Computed values

| Crystal | Symmetry | System | Functional | Remark | Result | experimental value |
|---|---|---|---|---|---|---|
| ScSbO4 | Cmmm, orthorhombic | - | TASK | - | calculated offset of the lowest direct gap above the band gap from the TASK meta-GGA 0.00 eV | - |
| Hf6CO | P-31c | (0001) surface | r²SCAN+rVV10 | - | E_surf 2.19 J/m^2 | - |
| C15 YIr2 | Fd-3m | (111) surface | r²SCAN+rVV10 | - | electron work function 3.12 eV | - |
| Y5Nb2O12 | C2/m | - | r2SCAN | - | calculated electronic band gap 0.90 eV | - |
| Al3Ca2Si | R-3m, rhombohedral | - | r2SCAN | - | formation energy from the elements -0.37 eV per atom | - |
| CoCa3C4 | C2/m, monoclinic | - | r2SCAN | - | formation energy from the elements -0.14 eV per atom | - |
| W2B | I4/mcm | - | r²SCAN+rVV10 | - | V/N 12.2 A^3/atom | volume = 12.26 Å³/atom (diffraction) |
| Ba2ZnS3 | Pnma | - | r2SCAN | - | modulus of rigidity (G) 27 GPa; Young's modulus 68 GPa | - |
| Zn2BaO3 | Cmc2_1, orthorhombic | - | r2SCAN | - | weighted surface energy γ̄ (Wulff shape) 0.85 J/m^2; Wulff area fraction of the main facet family 32 %; flatness of the Wulff construction 1.2; nanoparticle formation energy (size 5 nm) -1.942 eV per atom | - |
| In2RhPr | Cmcm, orthorhombic | - | r2SCAN | - | crystal density 8.60 g cm⁻³; signed distance to the hull of all other phases (positive above) -26 meV atom⁻¹; N(EF) 0.53 per eV per atom | - |
| ZnNi2Ra | Pmma, orthorhombic | - | r2SCAN | the magnetic order is undecided | total magnetic moment per atom 0.04 μB/atom | - |
| nickel metasilicate (NiSiO3) | C2/c, monoclinic | (110) slab | r²SCAN+U | - | E_vac − E_VBM 7.29 eV | - |